First-principles data

chalcopyrite GaP<sub>0.5</sub>As<sub>0.5</sub> (I-42d) | LDA | calculated band gap: 1.18 eV; vs expt.: GaP0.5As0.5 (alloy, F-43m): band gap 2.0 eV (300 K)
AlSb, +0.75% [111] uniaxial strain | PBEsol | hole mass (harmonic mean over directions): 0.173 m_e | shear modulus (Hill average): 29.15 GPa | Young's modulus (Hill average): 73.84 GPa | energy relative to the unstrained cell: 0.484 meV/atom | uniaxial stress, positive in tension: 0.677 GPa; vs expt.: unstrained AlSb (F-43m): hole mass 0.4 m_e, shear modulus 32.5 GPa (isotropic average), Young's modulus 83 GPa (polycrystal, 298 K)